We ran DFT-r2SCAN on a (121) slab of Al1 Na3 O4 (space group No. 74) and found that its surface energy is 0.38 J/m2.

When NASICON-type magnesium titanium phosphate is calculated with a hybrid's calculation of manganese's light (HSE06 ΔSCF on r²SCAN+U's structure, scaled to measurement), the energy of Mn²⁺'s emission is 2.09 eV.

We ran DFT-r2SCAN on Ta4Fe2Al (space group P6/mmm) and found that its bulk modulus is 181 GPa.

When Hg6 N8 Zr13 (space group No. 164) is calculated with DFT-r2SCAN, the density is 9.45 g/cm³, the energy above competing phases is 29 meV/atom, the cohesive energy is 5.51 eV/atom and the states at Fermi level is 0.34 per eV per atom.

When a (01-11) slab of Ba4 Cu1 Si19 Zn3 (space group No. 161) is calculated with DFT-r2SCAN, the surface energy is 0.97 J/m2.

When Ca2 N2 O1 Sn1 (space group No. 164) is calculated with r²SCAN+rVV10, the volume is 13.2 Å³/atom.

When O28 Pa1 S4 Tc1 Te6 (space group No. 1) is calculated with r²SCAN+rVV10, the shear modulus is 21 GPa and the Young's modulus is 52 GPa.

We ran DFT-r2SCAN on B2 Ni7 Yb3 (space group No. 166) and found that its shear modulus is 71 GPa and its Young's modulus is 181 GPa.

We ran r²SCAN+D4 on the (130) surface of SbTe3 (space group Cmcm) (remark: perhaps lowered by a distortion) and found that its surface energy is 0.12 J/m2.

We ran r²SCAN+rVV10 on CsHf2Zr2N5 (space group P63/mmc) and found that its shear modulus is 99 GPa and its Young's modulus is 247 GPa.

We ran r²SCAN+rVV10 on a (112) slab of Al1 Pt2 Zn1 (space group No. 139) and found that its work function is 5.00 eV.

When SnGe2Si2 (space group C2) is calculated with r²SCAN+rVV10, the energy of formation is 0.05 eV/atom.

We ran DFT-r2SCAN on Al5 C1 N1 O4 (space group No. 143) and found that its density is 2.91 g/cm³, its energy above competing phases is -7 meV/atom and its cohesive energy is 6.15 eV/atom.

When Hf26N35 (space group C2/m) is calculated with DFT-r2SCAN, the energy of formation is -1.84 eV/atom.

When Ni5Cu2Zn6 (space group I-43m) is calculated with DFT-r2SCAN, the calculated band gap is 0.00 eV.

When a Va_O center in zirconium dioxide (ZrO2) (space group No. 164) is calculated with the study of a defect in DD-RSH-CAM (with r²SCAN+rVV10's lattice and size correction), the anion vacancy's donor level below the conduction-band bottom, by DD-RSH-CAM is 1.29 eV, the defect's acceptor level by DD-RSH-CAM, above the valence-band top is 6.15 eV and the defect's deepest level by DD-RSH-CAM, from the nearer band edge is 1.93 eV.

When Br4 Cd3 I4 Sn2 Te1 (space group No. 164) is calculated with r²SCAN+rVV10, the bulk modulus is 21 GPa.

We ran DFT-r2SCAN on As1 Pt3 Te5 (space group No. 157) and found that its shear modulus is 29 GPa and its Young's modulus is 73 GPa.

We ran DFT-r2SCAN on Ge1 Mg6 O8 (space group No. 225) and found that its density is 3.90 g/cm³, its energy above competing phases is 11 meV/atom and its cohesive energy is 5.23 eV/atom.

We ran DFT-r2SCAN on a He_i center in half-Heusler ZrIrAs and found that its change of the cell's net moment with one He atom added is 0.00 μB.

When Cs1 N6 Zr5 (space group No. 194) is calculated with r²SCAN+rVV10, the net moment is 0.00 μB/atom.

We ran DFT-HSE06 on Cs3Ta2As4O12I (space group R-3) and found that its calculated band gap is 4.40 eV.

When Hf5 Si3 (space group No. 140) is calculated with DFT-r2SCAN, the density is 11.11 g/cm³, the energy above competing phases is 79 meV/atom, the cohesive energy is 6.47 eV/atom and the states at Fermi level is 0.95 per eV per atom. When Hf5 Si3 (Mn5Si3 type, P63/mcm) is measured, the density is 10.83 g/cm³.

We ran DFT-HSE06 on silicon phosphide (SiP) (space group No. 36) and found that its calculated band gap is 2.38 eV. In the lab, it shows a band gap of 1.71 eV.

When Hf1 O12 Sn4 Zr3 (space group No. 7) is calculated with DFT-r2SCAN, the net moment is 0.00 μB/atom.

When a (102) slab of Mo1 O6 W1 (space group No. 4) is calculated with band alignment in G0W0 (on r²SCAN's bands), the ionisation energy by G0W0 is 9.77 eV and the electron affinity by G0W0 at the most stable face is 6.48 eV.

When Ge1 N1 Zr2 (space group No. 194) (face: (0 0 1), rich: N) is calculated with DFT-r2SCAN, the surface energy of the lowest termination of (001) at the N-rich limit is 1.65 J/m² and the work function of the lowest termination of (001) at the N-rich limit is 5.21 eV.

We ran r²SCAN+rVV10 on Cu1 Ta1 Te4 Zn1 (space group No. 23) and found that its bulk modulus is 22 GPa.

When Sb1 Sn1 Y2 (space group No. 63) is calculated with DFT-r2SCAN, the net moment is 0.00 μB/atom.

When the (331) surface of MnCoNiGe (space group F-43m) is calculated with DFT-r2SCAN, the surface energy is 1.88 J/m2.

When a (001) slab of Ge2 Ni1 O6 (space group No. 62) (no spin) is calculated with DFT-r2SCAN, the surface energy is 1.03 J/m2.

We ran DFT-HSE06 on As2 Ba3 S6 (space group No. 161) and found that its calculated least direct gap is 3.07 eV.